Calculations on Ti3Tc in No. 71 with r2SCAN yield a volume of 16.1 Å³/atom.
Calculations on Ga2TeSe2 in No. 9 with r2SCAN+rVV10 yield a shear modulus of 24 GPa and a Young's modulus of 59 GPa.
Calculations on Fe3C-type Pt3Si with r2SCAN yield a phonon-limited resistivity at 300 K along the best direction in r2SCAN of 29.41 μΩ cm.
Measurements on SrAg4Sb2 (R-3m) find a volume of 23.19 Å³/atom (295 K, diffraction). With r2SCAN+rVV10, we obtain for SrAg4Sb2 in No. 166 a volume of 23.1 Å³/atom.